DFT results

orthorhombic YTaN$_{2}$O [Ima2]
functional: PBEsol
mean electron mass: 0.42 electron masses

rhombohedral FeCoPd$_{5}$ [R3m]
functional: EAM (force field)
bulk modulus: 191 GPa

Mo, -2.25% biaxial strain in the (111) plane
functional: HSE06
calculated band gap: 0.0 eV
measured: unstrained Mo (Im-3m): band gap = 0 eV (a metal, no gap)

Sn3Ge3Se5Te [P4mm], +0.8% biaxial strain in the (001) plane
functional: SOGGA11
volume: 24 Å³ per atom

tetragonal Sr$_{2}$Ca$_{2}$Sb$_{2}$Te [I4/mmm]
functional: r2SCAN
volume: 39 Å³ per atom

tetragonal Ti$_{4}$CoZn$_{3}$ [P4/mmm]
functional: r2SCAN
density of states within about 0.2 eV of the Fermi level: 0.694 states/eV per atom
shear modulus (Hill average): 32.68 GPa
Young's modulus (Hill average): 90.88 GPa
elastic constant C11: 178.5 GPa
elastic constant C12: 121.4 GPa
elastic constant C13: 123.7 GPa

BaAl2Ga2O7 [P63/m], at 4.5 GPa
functional: PBEsol
mean electron mass: 0.37 electron masses

tetragonal Ti$_{4}$NiAl$_{5}$ [P4/mmm]
functional: PBEsol
elastic constant C33: 176.4 GPa
elastic constant C44: 122.2 GPa
Poisson's ratio (Hill average): 0.255
longitudinal speed of sound in a polycrystal: 7.282 km/s
transverse speed of sound in a polycrystal: 4.178 km/s
elastic Debye temperature: 560.8 K

tetragonal NbIrGe [P$\bar{4}$2m]
functional: PBEsol
energy of formation: -0.4 eV per atom

orthorhombic CrSn$_{2}$TaO$_{8}$ [Immm]
functional: PBEsol
mean electron mass: 0.61 electron masses

rhombohedral ScBiS$_{3}$ [R3c], +2% biaxial strain in the (0001) plane, other dimensions held
functional: HSE06
calculated band gap: 2.6 eV

Ba2VInAl2S8 [P-42m]
functional: PBEsol
lowest optical phonon at the zone centre (negative if imaginary): 38.98 cm⁻¹

rhombohedral ordered In$_{0.2}$Sc$_{0.8}$N [R$\bar{3}$m]
functional: PET-OMat-S (machine-learned potential)
elastic constant C44: 106.2 GPa
Poisson's ratio (Hill average): 0.227
longitudinal speed of sound in a polycrystal: 8.296 km/s
transverse speed of sound in a polycrystal: 4.928 km/s
elastic Debye temperature: 713.2 K

triclinic HfSiGe$_{2}$O$_{8}$ [P$\bar{1}$], P-1 order with 67% unlike pairs
functional: MACE-MPA-0 (machine-learned potential)
volume: 10 Å³ per atom

trigonal InAlPSb [P3m1]
functional: WC
energy of formation: -0.2 eV per atom

Cd5Be2STe6 [Cm]
functional: PET-OMat-S+D3(BJ) (machine-learned potential)
energy of formation: -0.4 eV per atom

cubic V$_{6}$CuCo [Pm$\bar{3}$]
functional: r2SCAN
energy of formation: -0.1 eV per atom

rhombohedral GeSi$_{8}$C [R3m]
functional: r2SCAN
elastic Debye temperature: 608.1 K

cubic Xe [Fm$\bar{3}$m]
functional: HSE06+D3
volume: 72 Å³ per atom

monoclinic Cu$_{2}$HgSiSeTe$_{3}$ [Cm]
functional: HSE03
calculated band gap: 0.5 eV

monoclinic ordered PbSe$_{0.5}$Te$_{0.5}$ [Cm]
functional: B3LYP
calculated smallest direct gap: 1.640 eV
median energy of the optical transitions: 3.342 eV
measured: PbSe0.5Te0.5 (alloy, Fm-3m): band gap = 0.3 eV (300 K, optical gap)

MgCdCu2Te4 [I-4m2]
functional: BEEF-vdW
remark: doubtful: it includes the strain energy of another functional's geometry
energy of formation: -0.2 eV per atom

hexagonal SrAl$_{2}$ [P6/mmm]
functional: PBEsol
density of states within about 0.2 eV of the Fermi level: 0.538 states/eV per atom
mean Fermi velocity: 6.272 10⁵ m/s
shear modulus (Hill average): 26.87 GPa
Young's modulus (Hill average): 64.18 GPa
elastic constant C11: 119.2 GPa
elastic constant C12: 22.27 GPa

C6H9N3S2 [P21], -2.4% biaxial strain in the (001) plane
functional: r²SCAN+D3(BJ)
energy relative to the unstrained cell: 0.765 meV/atom
mean in-plane stress, positive in tension: -0.461 GPa

orthorhombic ZrSi [Cmmm]
functional: PET-OMat-S (machine-learned potential)
energy of formation: -0.6 eV per atom
measured: ZrSi (orthorhombic): formation enthalpy = -35.4 kcal/mol

rhombohedral MgZn$_{4}$S$_{3}$Se$_{2}$ [R3m]
functional: HSE06
volume: 22 Å³ per atom

γ-ZrH, +0.8% biaxial strain in the (001) plane
functional: PBEsol
lowest optical phonon at the zone centre (negative if imaginary): 144.8 cm⁻¹

monoclinic Mn$_{3}$Fe$_{4}$HgO$_{12}$ [C2/m]
functional: PBE+U
energy of formation: -1.6 eV per atom

tetragonal NiRh$_{3}$Co$_{4}$ [P4mm], -1.5% uniaxial strain along [110]
functional: PBEsol
mean transverse strain: 0.553 %

orthorhombic CoAgCu$_{6}$ [Pmm2]
functional: PBEsol+DMFT
largest lasting moment of a d shell in the paramagnet: 1.071 μB
largest instantaneous moment of a d shell: 1.632 μB
mass enhancement of the quasiparticles: 2.287

monoclinic SrTaBr$_{7}$ [P2$_{1}$/m]
functional: PBEsol
remark: doubtful
mean electron mass: 2.73 electron masses

CaAuP [I-4m2]
functional: PBEsol
bulk modulus: 81 GPa